Task: estimate the PBEsol+DMFT result for niobium(IV) sulfide (NbS2) (R3m).
Answer: highest long-lived on-site d-electron moment in the paramagnetic (PM) phase 0.252 Bohr magnetons, maximum instantaneous local moment of a d shell 1.695 Bohr magnetons and quasiparticle mass enhancement 1.145

Task: estimate the r²SCAN result for Ba2MnP2O8 (C2/m) (-0.8% biaxial strain in the (001) plane).
Answer: maximum local spin moment 4.285 Bohr magnetons, E_strain 1.014 meV/atom and direction-averaged in-plane stress σip (positive for tension) -1.247 GPa

Task: estimate the r²SCAN result for Ga3Al3As2Sb4 (P3m1) (-1.6% biaxial strain in the (10-10) plane).
Answer: cell volume per atom 26.6 Å³ per atom

Task: estimate the rVV10 result for C5H6N2O5 (P-1) (-2.4% biaxial strain in the (001) plane).
Answer: harmonic average of the effective mass of holes over crystal directions 2.309 m₀, E_strain 1.180 meV/atom and direction-averaged in-plane stress σip (positive for tension) -0.845 GPa

Q: What does PBEsol+D3(BJ) give for KMgCuTe2 (P2/c)?
A: The conduction-band effective mass is 0.53 m₀.

Q: What does MACE-MPA-0 (machine-learned potential) give for Hg3WN4 (I-42m) (+2% uniaxial strain along [001])?
A: The cell volume per atom is 16.6 Å³ per atom.

Q: What does MACE-MPA-0 (machine-learned potential) give for La4Sc3InO12 (P-1)?
A: The incompressibility is 152 GPa.

As measured, unstrained C5FeO5 (C2/c) has a volume of 16.01 Å³/atom (diffraction).
Task: estimate the r2SCAN+rVV10 result for C5FeO5 (C2/c) (+1% biaxial strain in the (001) plane).
Answer: cell volume per atom 14.9 Å³ per atom

Task: estimate the r²SCAN result for Ni8Sn3 (C2/m).
Answer: computed bandgap 0.00 eV

Task: estimate the MACE-MPA-0 (machine-learned potential) result for RbTlLi2Cd2Te4 (C222).
Answer: cell volume per atom 33.4 Å³ per atom

Task: estimate the PET-OMat-S (machine-learned potential) result for EuHCl (P4/nmm) (-1% uniaxial strain along [110]).
Answer: E_strain 0.395 meV/atom and uniaxial stress (+ tensile, − compressive) -0.687 GPa

Q: What does OFR2 give for CaAu5Si2 (Immm)?
A: The DOS within ~0.2 eV of EF is 0.310 states/eV per atom.

Q: What does MACE-MPA-0 (machine-learned potential) give for InBi (P4/nmm) (+4.5% biaxial strain in the (100) plane, other dimensions held)?
A: The frequency of the lowest Γ-point optical mode (negative values denote imaginary frequencies) is 37.45 cm⁻¹.

Q: What does PBEsol give for Na2InGaTe4 (Amm2)?
A: The formation enthalpy is -0.48 eV per atom.

Q: What does MS1 give for carbon bisulfide (CS2) (Cmce) (remark: doubtful)?
A: The conduction-band effective mass is 2.11 m₀.

Q: What does PBEsol+DMFT give for Mn2Rh3Sb (P-3m1) (+3% biaxial strain in the (0001) plane, other dimensions held)?
A: The highest long-lived on-site d-electron moment in the paramagnetic (PM) phase is 4.039 Bohr magnetons and the maximum instantaneous local moment of a d shell is 4.124 Bohr magnetons.